Computed values

We ran EAM (force field) on Al2WTi2 (C2/m, No. 12) (at 10 GPa) (remark: doubtful: it relaxed to a cell whose proportions differ from the given one's by over 8%) and found that its V/N is 16.2 A^3/atom.

When ZnGaRu4Sc2 (P4/mmm, No. 123) is calculated with PBEsol, the V/N is 14.5 A^3/atom.

When RhTi5 (C2/m, No. 12) is calculated with MACE-MPA-0 (machine-learned potential), the isotropic shear modulus μ (Hill approximation) is 45.13 GPa, the Young's modulus (Voigt–Reuss–Hill average) is 122.6 GPa, the Hill-averaged Poisson ratio is 0.358, the speed of sound (longitudinal, polycrystalline) is 5.928 km/s, the transverse acoustic velocity vT in polycrystalline form is 2.788 km/s and the elastic-constant Debye temperature TD is 368.4 K.

We ran AM05 on MgUBa2S6 (Fm-3m, No. 225) (remark: doubtful: it includes the strain energy of another functional's geometry) and found that its E_f is -1.55 eV atom⁻¹.

When AlNi6Ti (Pmm2, No. 25) is calculated with PBEsol, the E_f is -0.43 eV atom⁻¹.

We ran r²SCAN+D3(BJ) on C5H10N2Te2 (C2/c, No. 15) (at 2 GPa) and found that its calculated band gap Eg is 1.40 eV.

We ran HSE06 on BiAcK2S4 (P2/m, No. 10) (lattice parameters set to K2AcBiSe4 values) and found that its calculated band gap Eg is 2.46 eV.

We ran r2SCAN on α-PbO2 (at 4 GPa) and found that its V/N is 13.3 A^3/atom. As measured, PbO2 (Pbcn) at ambient pressure has a volume of 13.49 Å³/atom (diffraction).

When PbFeBa2O6 (Fm-3m, No. 225) is calculated with CHGNet 0.3.0 (machine-learned potential) (remark: not the ground state), the softest optical mode frequency at q = 0 (negative if unstable) is -73.98 1/cm.

We ran HSE06 on CrBaF6 (Fm-3m, No. 225) (↑↑↓) and found that its net spin moment is 0.08 μB/atom.

When Os3Si (Fm-3m, No. 225) is calculated with PBEsol, the D(E) averaged from about 0.2 eV below to about 0.2 eV above EF is 1.361 states/eV per atom and the mean Fermi speed is 2.889 10⁵ m/s.

We ran PBEsol on Fe3Co2PdNi6 (Pm) and found that its net spin moment is 1.25 μB/atom.